Experimentally, LiPdGa2 (Fm-3m) has a volume of 13.87 Å³/atom (diffraction). Calculations on LiPdGa$_2$ in #225 with revTPSS yield a volume per atom of 14.0 Å³/atom.